Calculated properties

Q: What does AMSET without the carriers' screening of phonons (r2SCAN's bands fitted to HSE06's, with spin-orbit coupling) give for Cu4WO5 (space group I-4) (temperature: 600, bands: hse06, carriers: holes, doping: 19)?
A: The Seebeck coefficient with 10¹⁹ holes per cm³ at 600 K by AMSET is 509 μV/K, the peak power factor with holes at 600 K by AMSET is 10.4 μW/(cm K²), the peak power factor with holes at 600 K by AMSET along the best axis is 32.2 μW/(cm K²), the ratio of the best axis's peak power factor with holes at 600 K by AMSET to the worst axis's at that doping is 680.1 and the peak figure of merit with holes at 600 K for an assumed lattice is 0.42.

Q: What does DFT-r2SCAN give for monoclinic Ca3Ni8O16Sc (space group Pm)?
A: The bulk modulus is 197 GPa.

Task: estimate the Boltzmann equation in PET-OMat, on a structure that the potential relaxed and DFT didn't result for rhombohedral O6Sr3U (space group R-3) (temperature: 600).
Answer: share of the lattice thermal conductivity that is tunnelling between modes at 600 K by the Boltzmann equation in a learned potential 17.00 %, share of the heat-carrying phonons' scattering that is by four-phonon collisions at 600 K by the Boltzmann equation in a learned potential 7.0 %, free path beyond which half of the heat is carried at 600 K by the Boltzmann equation in a learned potential 27.0 nm, lattice thermal conductivity along a at 600 K by the Boltzmann equation in a learned potential 2.62 W/(m K), lattice thermal conductivity along b at 600 K by the Boltzmann equation in a learned potential 2.62 W/(m K) and lattice thermal conductivity along c at 600 K by the Boltzmann equation in a learned potential 2.33 W/(m K)

Q: What does DFT-r2SCAN give for tetragonal AsBiO4 (space group I41/amd)?
A: The volume is 14.2 Å³/atom.
Experiment gives AsBiO4 (P21/c) a volume of 13.35 Å³/atom (diffraction).

Q: What does r2SCAN+rVV10 give for half-Heusler CuMgSb?
A: The density is 5.95 g/cm³, the energy above competing phases is -56 meV/atom, the cohesive energy is 3.24 eV/atom and the states at Fermi level is 0.11 per eV per atom.

Q: What does DD-RSH-CAM with spin-orbit coupling give for orthorhombic Al2F7Ga (space group Pmc21)?
A: The theoretical excess of the least direct gap over the band gap by DD-RSH-CAM is 0.03 eV.

Q: What does derived from AMSET without the carriers' screening of phonons (r2SCAN's bands fitted to HSE06's, with spin-orbit coupling), and from the phonons' Boltzmann equation (r2SCAN+rVV10) give for tetragonal Ag2GeTe4Zn (space group I-4) (temperature: 300)?
A: The peak figure of merit with electrons at 600 K for the lattice scaled from 300 K is 1.15.

Q: What does r2SCANh give for orthorhombic BiF16KO4Ta4 (space group Pnn2) (remark: without LO-TO splitting)?
A: The highest zone-center phonon frequency is 975 cm-1.